First-principles data

B2 RuAl in Pm-3m (-1.2% uniaxial strain along [001]) was studied in rev-vdW-DF2, where its calculated bandgap equals 0.00 eV. In experiments on unstrained RuAl (Pm-3m), the band gap is 0 eV (metallic, no gap).

In2GaAlP3Sb in Cm (+2% biaxial strain in the (001) plane) was studied in LC-ωPBE, where its calculated bandgap equals 5.30 eV.